Formula & Symmetry & Functional & Remark & Bulk modulus [GPa] & experiment \\
\hline
arsenolite (As2O3) & Fd-3m & LDA & - & 22 & bulk modulus 7 GPa (synchrotron powder XRD equation of state) \\
barium iron tantalate & P4/mmm & PET-OMat-S (machine-learned potential) & not the ground state & 142 & - \\
YZr2Ni3Al3 & Imm2 & PET-OMat-S (machine-learned potential) & - & 116 & - \\
In5As3Sb2 & R3m & MACE-MPA-0+D3(BJ) (machine-learned potential) & - & 49 & - \\
B3Al4NAs6 & R3m & PET-OMAD-S+D3(BJ) (machine-learned potential) & - & 96 & - \\
D022 vanadium trialuminide & - & MACE-MPA-0 (machine-learned potential) & - & 122 & - \\
Cu4GaAsO8 & I-4m2 & PET-OMat-S (machine-learned potential) & - & 81 & - \\
Cd3PAs & Pmm2 & PET-OMAD-S (machine-learned potential) & - & 55 & - \\
SbB2N3 & P6_3/mcm & rev-vdW-DF2 & - & 148 & - \\
SnSiC2 & P3m1 & PBEsol & - & 169 & - \\
GeZrO3 & Pm-3m & PBEsol & - & 171 & - \\
Ga2AlNAs2 & Imm2 & MACE-MPA-0 (machine-learned potential) & - & 76 & - \\